Compound & Symmetry & Functional & Volume [Å³ per atom] & observed \\
\hline
NbAu2 & P6/mmm & LDA & 16.5 & volume = 16.89 Å³/atom (diffraction) \\